{"compound": "Cu3K3S7Th2", "space_group": "Cmcm", "method": "revTPSS", "lattice parameter along the a axis [Å]": 4.030, "b [Å]": 14.380, "c-axis lattice parameter [Å]": 24.418}
{"compound": "barium magnesium fluoride", "space_group": "Cmc21", "method": "MS2", "lattice parameter along the a axis [Å]": 4.109, "b [Å]": 14.539, "c-axis lattice parameter [Å]": 5.826, "measured": "a = 4.126, b = 14.518, c = 5.821 Å (orthorhombic BaZnF4 type, single crystal, Cmc21 setting, single-crystal diffraction data from literature, on the paper's own axes)"}
{"compound": "Rh2SnV", "space_group": "I4/mmm", "method": "HSE", "lattice parameter along the a axis [Å]": 4.188, "c-axis lattice parameter [Å]": 6.945, "measured": "a = 4.062, c = 7.291 Å (tetragonally distorted Heusler)"}
{"compound": "C2NiY", "space_group": "Amm2", "method": "GGA-PBEsol", "lattice parameter along the a axis [Å]": 3.560, "b [Å]": 4.480, "c-axis lattice parameter [Å]": 5.927, "measured": "a = 3.573, b = 4.508, c = 6.035 Å (orthorhombic CeNiC2-type, Amm2 setting, powder XRD, on the paper's own axes)"}